DFT results

We ran DFT-PBEsol on orthorhombic Ga2AlN3 (Imm2) and found that its shear modulus (Hill average) is 109.5 GPa, its Young's modulus (Hill average) is 276.2 GPa, its Poisson's ratio (Hill average) is 0.261, its Vickers hardness (empirical estimate) is 16.54 GPa and its longitudinal speed of sound in a polycrystal is 8.062 km/s.

When rhombohedral Cu3AgPt (R3m) is calculated with EAM (force field), the shear modulus (Hill average) is 35.89 GPa, the Young's modulus (Hill average) is 98.28 GPa, the elastic constant C11 is 196.7 GPa, the elastic constant C12 is 105.8 GPa, the elastic constant C13 is 80.03 GPa and the elastic constant C33 is 201.9 GPa.

We ran SevenNet-0 (machine-learned potential) on antifluorite Mg2Si and found that its shear modulus (Hill average) is 21.74 GPa, its Young's modulus (Hill average) is 57.49 GPa, its elastic constant C11 is 80.35 GPa, its elastic constant C12 is 40.76 GPa, its elastic constant C44 is 23.14 GPa and its Poisson's ratio (Hill average) is 0.322. Experiment gives it a shear modulus of 47.6 GPa (Voigt average from measured stiffnesses), a Young's modulus of 120 GPa (antifluorite), a C11 of 121 GPa, a C12 of 22 GPa (single crystal, 298 K, adiabatic), a C44 of 46.4 GPa (single crystal, 298 K, adiabatic) and a Poisson's ratio of 0.18.

We ran MACE-MPA-0 (machine-learned potential) on orthorhombic CoMg3F8 (Cmmm) and found that its shear modulus (Hill average) is 46.44 GPa and its Young's modulus (Hill average) is 118.8 GPa.

When orthorhombic AlCuAgPt (Pmmm) is calculated with EAM (force field) (remark: doubtful: it relaxed to a cell whose proportions differ from the given one's by over 8%), the shear modulus (Hill average) is 52.47 GPa, the Young's modulus (Hill average) is 140.2 GPa, the Poisson's ratio (Hill average) is 0.336, the longitudinal speed of sound in a polycrystal is 4.356 km/s, the transverse speed of sound in a polycrystal is 2.167 km/s and the elastic Debye temperature is 296.1 K.

When tetragonal Al3P2As (I-4m2) is calculated with PET-OMat-S (machine-learned potential), the shear modulus (Hill average) is 43.92 GPa, the Young's modulus (Hill average) is 110.7 GPa, the elastic constant C11 is 144.7 GPa, the elastic constant C12 is 30.47 GPa, the elastic constant C13 is 56.76 GPa and the elastic constant C33 is 116.6 GPa.

When rhombohedral AgBiO2 (R-3m) is calculated with DFT-PBEsol, the shear modulus (Hill average) is 16.93 GPa, the Young's modulus (Hill average) is 48.02 GPa, the elastic constant C11 is 121.9 GPa, the elastic constant C12 is 62.26 GPa and the elastic constant C13 is 90.04 GPa.

We ran PET-OMat-S (machine-learned potential) on trigonal GaVCSn (P3m1) and found that its shear modulus (Hill average) is 31.52 GPa, its Young's modulus (Hill average) is 84.63 GPa, its elastic constant C11 is 127.4 GPa, its elastic constant C12 is 75.18 GPa, its elastic constant C13 is 62.44 GPa and its elastic constant C33 is 152.4 GPa.

We ran PET-OMAD-S (machine-learned potential) on rhombohedral Hf2CB (R-3m) and found that its shear modulus (Hill average) is 122.0 GPa, its Young's modulus (Hill average) is 303.9 GPa, its elastic constant C11 is 355.9 GPa, its elastic constant C12 is 120.3 GPa, its elastic constant C13 is 131.2 GPa and its elastic constant C33 is 316.3 GPa.

When trigonal Hg2AsBr (P3m1) is calculated with PET-MAD-S 1.6 (machine-learned potential), the shear modulus (Hill average) is 7.47 GPa, the Young's modulus (Hill average) is 20.79 GPa, the elastic constant C11 is 57.11 GPa, the elastic constant C12 is 40.00 GPa, the elastic constant C13 is 14.45 GPa and the elastic constant C33 is 45.50 GPa.

When trigonal Sn2AuNi2Cu (P-3m1) is calculated with PET-OMat-S (machine-learned potential), the shear modulus (Hill average) is 16.89 GPa, the Young's modulus (Hill average) is 48.38 GPa, the elastic constant C11 is 161.1 GPa, the elastic constant C12 is 118.8 GPa, the elastic constant C13 is 83.72 GPa and the elastic constant C33 is 180.3 GPa.

When rhombohedral AlCu3Pt (R3m) is calculated with PET-OMat-S (machine-learned potential), the shear modulus (Hill average) is 57.23 GPa, the Young's modulus (Hill average) is 152.3 GPa, the elastic constant C11 is 237.1 GPa, the elastic constant C12 is 115.4 GPa, the elastic constant C13 is 95.17 GPa and the elastic constant C33 is 266.5 GPa.

We ran PET-OMat-S (machine-learned potential) on hexagonal Co4FeDy (P-6m2) and found that its shear modulus (Hill average) is 58.98 GPa, its Young's modulus (Hill average) is 154.2 GPa, its elastic constant C11 is 201.9 GPa, its elastic constant C12 is 87.59 GPa, its elastic constant C13 is 93.70 GPa and its elastic constant C33 is 249.3 GPa.

We ran PET-OMat-S (machine-learned potential) on hexagonal AlCrHfC (P63mc) and found that its shear modulus (Hill average) is 104.6 GPa, its Young's modulus (Hill average) is 252.0 GPa, its elastic constant C11 is 267.7 GPa, its elastic constant C12 is 69.54 GPa, its elastic constant C13 is 84.12 GPa and its elastic constant C33 is 270.2 GPa.

We ran rev-vdW-DF2 on alpha-Sn (Fd-3m) and found that its shear modulus (Hill average) is 19.82 GPa, its Young's modulus (Hill average) is 49.65 GPa, its elastic constant C11 is 52.07 GPa, its elastic constant C12 is 24.16 GPa, its elastic constant C44 is 25.07 GPa and its Poisson's ratio (Hill average) is 0.253. In experiments on Sn (Fd-3m), the C11 is 69 GPa (semiconducting form), the C12 is 29.3 GPa (gray tin, 300 K) and the C44 is 36.2 GPa (gray tin, 300 K). In experiments on Sn (beta (white tin), I41/amd), the Poisson's ratio is 0.33. In experiments on Sn (body-centred tetragonal, I41/amd), the Young's modulus is 55 GPa. In experiments on Sn (β, I41/amd), the shear modulus is 18.4 GPa (293 K).

When rhombohedral Ga2InYO6 (R3) is calculated with MACE-MPA-0 (machine-learned potential), the shear modulus (Hill average) is 62.27 GPa, the Young's modulus (Hill average) is 162.4 GPa, the elastic constant C11 is 270.3 GPa, the elastic constant C12 is 136.5 GPa, the elastic constant C13 is 76.92 GPa and the elastic constant C33 is 174.9 GPa.